DFT results

compound, symmetry, case, experiment, functional, calculated band gap [eV]
AlB2-type VB2, P6/mmm, at 5 GPa, "VB2 (P6/mmm) at ambient pressure: band gap = 0 eV (a metal, no gap)", DFT-PBEsol, 0.0
BAlP2, #160, -, -, HSE06@PBE, 1.2
antifluorite Rb2Te, Fm-3m, -, Rb2Te (phase not stated): band gap = 3.3 eV, PBE+D3(BJ), 2.0
tetragonal platinous sulfide, -, -, "optical gap = 0.8 eV (tetragonal, B17, polycrystal)", r2SCAN+rVV10, 0.7